Calculated properties

At the MACE-MPA-0 (machine-learned potential) level, Pt4Zr3Sb2As2 (I-42m) (remark: without LO-TO splitting) shows a highest zone-center phonon frequency of 211 cm⁻¹.
According to PET-OMAD-S (machine-learned potential), Zn2SnSiSb4 (I-4) (remark: without LO-TO splitting) has a highest zone-center phonon frequency of 320 cm⁻¹.
According to rVV10, W5Se2 (I4/mmm) (remark: without LO-TO splitting) has a highest zone-center phonon frequency of 208 cm⁻¹.
According to vdW-DF-C09, Ge3SeTe2 (P3m1) (remark: without LO-TO splitting) has a highest zone-center phonon frequency of 198 cm⁻¹.
At the MACE-MPA-0 (machine-learned potential) level, Sn5MgS6 (C2/m) (remark: without LO-TO splitting) shows a highest zone-center phonon frequency of 248 cm⁻¹.
According to PET-OMat-S (machine-learned potential), TiMnScSi2 (C2/m) (remark: without LO-TO splitting) has a highest zone-center phonon frequency of 445 cm⁻¹.
According to SevenNet-l3i5 (machine-learned potential), AlIn4As4Sb (Imm2) (remark: without LO-TO splitting) has a highest zone-center phonon frequency of 310 cm⁻¹.
At the PET-OMat-S (machine-learned potential) level, Ni2ZrAs2 (I4/mmm) (remark: without LO-TO splitting) shows a highest zone-center phonon frequency of 277 cm⁻¹.
According to PET-OMat-S (machine-learned potential), MgCaGe (P-62m) (remark: without LO-TO splitting) has a highest zone-center phonon frequency of 264 cm⁻¹.
At the HISS level, PuSi (Fm-3m) (remark: not the ground state; doubtful; without LO-TO splitting) shows a highest zone-center phonon frequency of 250 cm⁻¹.
According to MACE-MPA-0 (machine-learned potential), CsRbPdC2 (P3m1) (remark: without LO-TO splitting) has a highest zone-center phonon frequency of 1846 cm⁻¹.
According to PET-OMAD-S (machine-learned potential), HgCu2GeSeS2Te (Cm) (remark: without LO-TO splitting) has a highest zone-center phonon frequency of 316 cm⁻¹.
At the DFT-PBEsol level, Pt3Au (Pm-3m) (remark: without LO-TO splitting) shows a highest zone-center phonon frequency of 186 cm⁻¹.
According to DFT-PBEsol, wurtzite CdO (under uniaxial strain of +2% in the [11-20] direction, other dimensions fixed) (remark: without LO-TO splitting) has a highest zone-center phonon frequency of 417 cm⁻¹. In the lab, unstrained CdO (rocksalt, Fm-3m) shows a highest zone-centre phonon of 262 cm⁻¹ (infrared measurements).
According to MACE-MPA-0 (machine-learned potential), AlOsRuZr (F-43m) (remark: without LO-TO splitting) has a highest zone-center phonon frequency of 291 cm⁻¹.
At the SG4 level, Ga2In5Sb7 (R3m) (remark: without LO-TO splitting) shows a highest zone-center phonon frequency of 203 cm⁻¹.